First-principles data

Task: estimate the r2SCAN result for Rh2O3 (Pbcn).
Answer: computed band gap 1.0 eV
In experiments on Rh2O3 (Rh2O3-I, corundum, R-3c), the optical gap is 1.22 eV (indirect, weak transition near 830 nm, reflectance).

Q: What does HSEsol give for K3CuS2 (No. 72)?
A: The computed band gap is 3.0 eV.

Task: estimate the r2SCAN+U+rVV10 result for VO(OH) (P-1).
Answer: computed band gap 1.1 eV

Task: estimate the HSE06 result for Zn2GaHf2N5 (No. 160).
Answer: computed band gap 3.2 eV

Task: estimate the r2SCAN result for ThNiSn (No. 186).
Answer: computed band gap 0.0 eV

Q: What does HSE06 give for K2SnBr6 (No. 58)?
A: The computed band gap is 3.0 eV.

Task: estimate the HSE06 result for KFeS2 (No. 15).
Answer: computed band gap 2.5 eV
When it is measured, the band gap is 0.35 eV.

Task: estimate the r2SCAN+U result for K2Co2O5 (No. 166).
Answer: computed band gap 1.7 eV

Task: estimate the HSEsol result for CdAl2Se4 (Amm2).
Answer: computed band gap 1.7 eV
When CdAl2Se4 (I-4) is measured, the band gap is 3.07 eV (single crystal, 85 K, transmittance and reflectance).

Q: What does r2SCANh give for LiYS2 (No. 141)?
A: The computed band gap is 3.0 eV.

Q: What does PBE give for Cs3VCO8 (No. 8)?
A: The computed band gap is 2.2 eV.

Task: estimate the r2SCAN+rVV10 result for Cs2Sn2S5 (R3).
Answer: computed band gap 2.3 eV

Task: estimate the HSE06 result for CaHI (P4/nmm).
Answer: computed band gap 4.1 eV

Q: What does r2SCAN+rVV10 give for OsSBr7 (P1)?
A: The computed band gap is 0.6 eV.

Q: What does DD-r2SCANH with spin-orbit coupling give for BaP2N4 (F-43m)?
A: The computed band gap is 4.5 eV.

Task: estimate the HSE06 result for zinc blende MgS.
Answer: computed band gap 4.6 eV